First-principles data

hybrid DFT (HSE06) gives Co₂RhNi₃Mg₆ [Immm, no. 71] (biaxial ε∥ = -1%, (001) plane) a calculated Eg of 0.00 eV. MEAM (force field) predicts that MoPt₂ [Immm, no. 71] (biaxial ε∥ = -0.8%, (100) plane) has a mean atomic volume of 14.7 Å^3/atom. In experiments on unstrained MoPt2 (Immm), the volume is 15.06 Å³/atom (diffraction). DFT (PBEsol) predicts that Mg₄PAsI₂ [P2/m, no. 10] has a harmonic average of the effective mass of holes over crystal directions of 0.319 m0, a shear modulus (VRH average) of 24.65 GPa, an E_Hill of 62.62 GPa, a frequency of the highest optical mode at Γ in the computed cell of 313.0 cm^-1, a Poisson's ratio from the Hill-averaged bulk and shear moduli of 0.270 and a longitudinal wave velocity of the polycrystalline aggregate of 4.435 km/s. SCAN+rVV10 predicts that V5Sn [Cmmm] has a calculated Eg of 0.00 eV.